Computed values

La3Pd7Ge4 in C2/m, #12 by r2SCAN meta-GGA => heat of formation -0.85 eV atom⁻¹
Ba3Sn2 in P43212, #96 by r2SCAN meta-GGA => shear modulus 16 GPa, Young's modulus (Y) 41 GPa
L21 Fe2TiGa by r2SCAN meta-GGA => theoretical density 7.19 g/cc, E_compound − E_competing phases 103 meV/atom, crystal binding energy relative to isolated atoms 4.40 eV atom⁻¹, N(EF) 1.41 per eV per atom
CaGe4O9 in C2, #5 by HSE06 hybrid DFT => calculated Eg 5.18 eV
Sc2SnP(10-10) surface in P63/mmc, #194 by r2SCAN meta-GGA => surface energy γ 0.90 J/m²
Mg2InSbN4 in Pc, #7 by r2SCAN meta-GGA => heat of formation -0.44 eV atom⁻¹
Hf3TiC4 in Pm-3m, #221 by r2SCAN meta-GGA => total magnetic moment per atom 0.00 μ_B/atom
Mn3V2Si3O12 in Ia-3d by r²SCAN+U (remark: the magnetic order is undecided) => largest site-resolved magnetic moment 4.40 Bohr magnetons, spontaneous magnetization 1.07 T, magnetic energy difference ΔE = E_other − EFM (lowest-energy other order) 0.0 meV per magnetic atom
CdZnSeS in R3m, #160 by strained cells' levels (r²SCAN, without spin-orbit coupling) => valence-band deformation potential 1.9 eV
YBiO3 in R3c by HSE06 hybrid DFT => calculated Eg 4.30 eV; vs lab value: YBiO3 (defective fluorite-type cubic, Fm-3m): smallest direct gap = 3.6 eV (film, spectroscopic ellipsometry and optical transmission)
BaAg6Ge2(113) surface in P4/mmm, #123 by r²SCAN+rVV10 => workfunction 3.74 eV
Y2TiO5 in Cmc21, #36 by r2SCAN meta-GGA => total magnetic moment per atom 0.00 μ_B/atom
SrZn2As2 in P-3m1 by r2SCAN meta-GGA => B0 62 GPa
Ca2Pd2In in C2/c, #15 by r2SCAN meta-GGA => B0 64 GPa
orthorhombic lanthanum orthotantalate(081) surface by r2SCAN meta-GGA (remark: perhaps lowered by a distortion) => surface energy γ 1.04 J/m²
Pd3AgBi in P21/m, #11, gap: HSE06 by an index that was given by hand (remark: with an index that was given by hand) => mask ΔBF between two pitches 11.4 nm, thickness needed to block 193 nm light to OD 3 65 nm, contrast for dense lines and spaces on the mask 93.9 %, film refractive index at 193 nm 1.16, film k at 193 nm 1.72
Rb3In2As2 in Immm, #71 by r²SCAN+rVV10 => shear modulus 10 GPa, Young's modulus (Y) 25 GPa
BeCdGe2P4 in I-4, #82 by r2SCAN meta-GGA => theoretical density 4.08 g/cc, E_compound − E_competing phases 42 meV/atom, crystal binding energy relative to isolated atoms 3.49 eV atom⁻¹
Zr4CuP in P4/mcc, #124 by GGA-PBEsol => shear modulus 51 GPa, Young's modulus (Y) 136 GPa
Y3AuO(001) surface in Cmcm, #63 by r²SCAN+rVV10 => workfunction 2.89 eV
Ir4Cu2B3 in Amm2 by the Boltzmann equation for a metal (on r²SCAN's electron-phonon coupling, with PBEsol's spin-orbit correction) => r2SCAN electron mean free path at room temperature, including any spin-orbit correction 12.9 nm, intrinsic (phonon-limited) resistivity ρe-ph at room temperature (r²SCAN plus SOC correction, if any) 10.22 uOhm cm, r2SCAN square-wire resistivity ρ (w = 8 nm, T = 300 K, any SOC correction included) 15.2 uOhm cm, electron mean free time in the Drude model at room temperature 18.9 fs, maximum-to-minimum directional resistivity ratio from r2SCAN with any spin-orbit coupling correction 4.99, electrical resistivity due to phonon scattering at room temperature in the direction of highest conductivity (r²SCAN plus any spin-orbit coupling correction) 7.05 uOhm cm
ScMo in Pm-3m, #221 by GGA-PBEsol => total magnetic moment per atom 0.00 μ_B/atom
GeAs3Se6 in R3, #146, wavelength: 2070, thickness: 10 by r²SCAN, for the best-conducting or the mean polarisation (remark: above a zero of ε1 at 0.38 eV that is too damped to count) => lowest plasmon energy ħω_p (highest-conductivity or averaged polarization) 18.65 eV
Sr3Ga2P4 in C2/c, #15, temperature: 600, bands: hse06, carriers: electrons, doping: 19 by phonons at Γ and the response to a field (r²SCAN+U) => εs (AMSET input) 16.4, polar phonon effective energy ħω_eff 30 meV
cubic strontium dichloride by rev-vdW-DF2 => theoretical density 3.12 g/cc, E_compound − E_competing phases 6 meV/atom; vs lab value: density = 3.052 g/cm³ (cubic, 298 K)
Cu2ZrGa in Fm-3m by r2SCAN meta-GGA => average volume per atom 14.8 Å3/atom
Y4ThN5 in I4/mmm by r2SCAN meta-GGA => heat of formation -1.91 eV atom⁻¹
Co2AlB2(131) surface in Cmmm, #65 by r2SCAN meta-GGA => surface energy γ 1.87 J/m²
Ga4Te in I4/m, #87 by r²SCAN+rVV10 => total magnetic moment per atom 0.00 μ_B/atom
CuZnGaTe3 in Cm, temperature: 300, grain: 20, mass of: Te, mass: 79.0 by Boltzmann equation in the hybrid HSE06, with Te's mass set to 79 => average lattice thermal conductivity at room temperature from the Boltzmann transport equation (HSE06, mass of one element changed) 8.10 W m⁻¹ K⁻¹, largest eigenvalue of the κl tensor at room temperature (Peierls–Boltzmann equation, HSE06, mass of one species rescaled) 9.05 W m⁻¹ K⁻¹, lattice thermal conductivity along the least conductive direction at room temperature (BTE, HSE06, atomic mass of one element changed) 7.25 W m⁻¹ K⁻¹, ratio of maximum to minimum directional lattice thermal conductivity at room temperature from the Boltzmann transport equation with HSE06 and a modified atomic mass for one element 1.25, average κL without isotope scattering at room temperature (HSE06 BTE, one element's mass modified) 8.20 W m⁻¹ K⁻¹, mean relative phonon linewidth at room temperature (BTE, HSE06, one element's mass changed) 1.70 %
Rb2Ta4O11 in R-3c, #167 by r²SCANh => total magnetic moment per atom 0.00 μ_B/atom
Au3SnP7 in P21/m, #11 by HSE06 hybrid DFT => calculated smallest direct band-gap energy Eg,dir 0.77 eV